DFT results

Formula; Symmetry; System; Method; Result; measured
potassium palladium carbide (K₂PdC₂); P-3m1; (21-30) surface plane; r²SCAN+rVV10; surface energy 0.45 J/m2; -
barium sulfide (BaS₃); P-42₁m; -; evGW0 from r²SCAN; least direct gap by evGW0 3.26 eV; BaS3 (P-421m): optical gap = 2.6 eV (give or take 0.1, at room temperature, from a Tauc plot of transmittance, on a polycrystalline film)